Calculated properties

1. cubic Laves phase LuIr2: DFT (PBE) volume 17.7 Å³ per atom; vs experiment: volume 17.25 Å³/atom (diffraction)
2. ZnBe2N2 (C2/m, no. 12): r2SCANh calculated energy gap 3.72 eV
3. VCl3 (P-1, no. 2): r2SCAN+U maximum on-site magnetic moment 1.75 μ_B, μ_0M_s 0.00 T, E(lowest non-FM order) − E(FM) -1 meV per magnetic atom
4. K2MgCrF6 (Pmc21, no. 26): r2SCAN+U E_f -3.22 eV atom⁻¹
5. Cs3MnCl5 (I4/mcm, no. 140): r2SCAN+U+rVV10 (remark: the magnetic order is undecided) magnetic moment 0.00 μB/atom
6. Cs2LaReO6 (Fm-3m, no. 225): an optimally tuned hybrid with spin-orbit coupling calculated energy gap 3.27 eV
7. CaMoN2 (P63mc, no. 186): DFT (r2SCAN) E_f -1.05 eV atom⁻¹
8. Ti3O2F5 (Immm, no. 71), u: 5.6, double counting: fixed, kelvin: 600: PBEsol+DMFT at 600 K with U = 5.6 eV and a fixed double counting, paramagnetic band gap of the paramagnetic state from DMFT 0.0 eV, DFT+DMFT mass enhancement factor 2.2, Sommerfeld coefficient γ per formula unit from DMFT 38.6 mJ/(mol K²), maximum persistent local magnetic moment along one axis in the paramagnetic state (DMFT) 0.5 μ_B, maximum DMFT instantaneous local moment √⟨m_z²⟩ 1.33 μ_B
9. BaCoMnOS2 (P21/m, no. 11): DFT (r2SCAN) calculated Eg (direct) 1.21 eV
10. Mn3CrO8 (P1): r2SCAN+U ρ 4.19 g/cm^3
11. HgIn2S4 (Fd-3m): DD-r2SCANH with spin-orbit coupling bandgap difference (lowest direct − fundamental, DD-r2SCANH) 0.24 eV
12. Pd2As2Se3 (Pmn21, no. 31): DFT (r2SCAN) volume 25.5 Å³ per atom
13. Ca5Hg3 (I4/mcm, no. 140): DFT (PBE) calculated energy gap 0.00 eV
14. NdRh6PbB2 (Fm-3m): DFT (r2SCAN) ρ 11.14 g/cm^3, decomposition energy (negative if stable) 52 meV/atom, D(EF) 0.70 per eV per atom
15. In2TiBr6 (P4/mnc, no. 128): DFT (r2SCAN) ρ 4.55 g/cm^3, decomposition energy (negative if stable) 23 meV/atom, cohesive energy Ec 3.05 eV atom⁻¹
16. LiOsWO6 (P312, no. 149): DFT (r2SCAN) E_f -1.84 eV atom⁻¹
17. Li2AuAs (Cmcm, no. 63): DFT (r2SCAN) magnetic moment 0.00 μB/atom
18. Mg2CrO4 (Fd-3m, no. 227): r2SCAN+U E_f -2.58 eV atom⁻¹
19. Al(OH)F2 (Pnma): DFT (PBE) calculated Eg (direct) 5.61 eV
20. Cu2MnFeS4 (I-42m, no. 121): DFT (r2SCAN) calculated energy gap 0.00 eV
21. Cs2Mn7Sb4Te2 (Cmm2, no. 35): r2SCAN+rVV10 ρ 5.26 g/cm^3, cohesive energy Ec 3.28 eV atom⁻¹
22. Mg2VF6 (P42/mnm, no. 136): r2SCAN+U (remark: the magnetic order is undecided) maximum on-site magnetic moment 2.27 μ_B, μ_0M_s 0.34 T, E(lowest non-FM order) − E(FM) 0.0 meV per magnetic atom
23. Sr4FeOS4 (P63mc): DFT (r2SCAN) ρ 3.79 g/cm^3, decomposition energy (negative if stable) 86 meV/atom, cohesive energy Ec 4.82 eV atom⁻¹
24. LuAuBi (Pnma, no. 62): DFT (r2SCAN) E_f -0.60 eV atom⁻¹